{"compound": "Pt7NiGeSi7", "space_group": "Pm", "method": "DFT-PBE", "shortest Si–neighbor distance in the first coordination shell [Å]": 2.367, "largest Si–ligand distance in the first coordination shell [Å]": 2.940}
{"compound": "hexagonal NbHfN2", "space_group": "P-6m2", "method": "DFT-PBEsol", "volume [Å3/atom]": 10.9}
{"compound": "Bi2InGaO6", "space_group": "P-6m2", "method": "DFT-PBEsol", "remark": "without LO-TO splitting", "highest phonon wavenumber at q = 0 (without LO–TO splitting) [1/cm]": 664}
{"compound": "orthorhombic Ti2ZrN3", "space_group": "Immm", "method": "WC", "E_f [eV/atom]": -2.15}
{"compound": "hexagonal lutetium monoselenide", "space_group": "P63mc", "method": "BLYP", "density of states at the Fermi energy [states/eV per atom]": 1.585, "Fermi velocity averaged over the Fermi surface [10⁵ m/s]": 2.247}
{"compound": "HfTi2Si3", "space_group": "Cmmm", "method": "LAK", "calculated band gap E_g [eV]": 0.00}
{"compound": "beta-magnesium arsenide", "method": "LAK", "calculated band gap E_g [eV]": 1.58, "observed": "Mg3As2 (cubic, Ia-3): band gap 2.6 eV"}
{"compound": "trigonal MoSiC2", "space_group": "P3m1", "system": "P3m1 site ordering, fraction of unlike pairs = 38%", "method": "revPBE", "calculated band gap E_g [eV]": 0.00}
{"compound": "orthorhombic tantala", "space_group": "Pmm2", "system": "-0.5% uniaxial deformation along [001]", "method": "PET-OMat-S (machine-learned potential)", "volume [Å3/atom]": 12.8, "observed": "unstrained Ta2O5 (Pmmm): volume 12.73 Å³/atom (diffraction)"}
{"compound": "hexagonal Ru3LaGeSi", "space_group": "P63/mmc", "method": "DFT-PBEsol", "E_f [eV/atom]": -0.53}
{"compound": "Cd2LaTaN4", "space_group": "I-4m2", "system": "at 6 GPa", "method": "DFT-PBE", "DOS within ~0.2 eV of E_F [states/eV per atom]": 0.061}
{"compound": "Hf2ZrSiO8", "space_group": "R3m", "method": "SevenNet-0 (machine-learned potential)", "E_f [eV/atom]": -2.97}
{"compound": "ZrSiS", "space_group": "P4/nmm", "method": "DFT-PBE", "volume [Å3/atom]": 17.1, "observed": "volume 16.95 Å³/atom (diffraction)"}
{"compound": "KInBr2", "space_group": "P-3m1", "method": "DFT-r2SCAN", "E_f [eV/atom]": -1.42}
{"compound": "SrCaO2", "space_group": "R-3m", "method": "DFT (LDA)", "bulk modulus [GPa]": 115}
{"compound": "half-Heusler SnNiTh", "method": "DFT-r2SCAN", "calculated E_g (direct) [eV]": 0.532}
{"compound": "monoclinic Cu2AgGe", "space_group": "Pm", "method": "DFT-PBE", "DOS within ~0.2 eV of E_F [states/eV per atom]": 0.280}
{"compound": "4H-SiC", "space_group": "P63mc", "system": "-0.8% uniaxial strain along [0001]", "method": "DFT-PBEsol", "calculated band gap E_g [eV]": 2.13, "observed": "unstrained SiC (4H polytype, P63mc): band gap 3.26 eV"}
{"compound": "TaSiC2", "space_group": "P3m1", "system": "P3m1 order with 25% unlike pairs", "method": "DFT-PBEsol", "theoretical density [g/cm³]": 7.970, "average nearest-neighbour interatomic distance [Å]": 1.961, "cell length a [Å]": 3.199, "c [Å]": 21.92}
{"compound": "ScInGa2O6", "space_group": "P-3m1", "method": "DFT-PBEsol", "hole eff. mass (directional harmonic avg.) [mₑ]": 2.181, "Hill shear modulus [GPa]": 80.88, "Hill-averaged Young's modulus [GPa]": 212.6, "second-order elastic constant C11 [GPa]": 290.7, "second-order elastic constant C12 [GPa]": 152.7}
{"compound": "cubic SrZrO3", "space_group": "Pm-3m", "method": "LAK", "electron effective mass m* [mₑ]": 0.53}
{"compound": "edgarbaileyite (Hg6Si2O7)", "system": "(010) biaxial strain, ε = +2%", "method": "DFT-PBEsol", "largest Hg–ligand distance in the first coordination shell [Å]": 2.199, "relative change in the (010) interplanar spacing [%]": -3.760}
{"compound": "monoclinic Ni2BaGeAs", "space_group": "C2/m", "system": "+2% uniaxial deformation along [010]", "method": "SevenNet-0 (machine-learned potential)", "strain energy per atom [meV/atom]": 1.781, "uniaxial stress σ (positive in tension) [GPa]": 1.457}
{"compound": "monoclinic Ni3PtSi4", "space_group": "Pm", "method": "MACE-MPA-0 (machine-learned potential)", "E_f [eV/atom]": -0.54}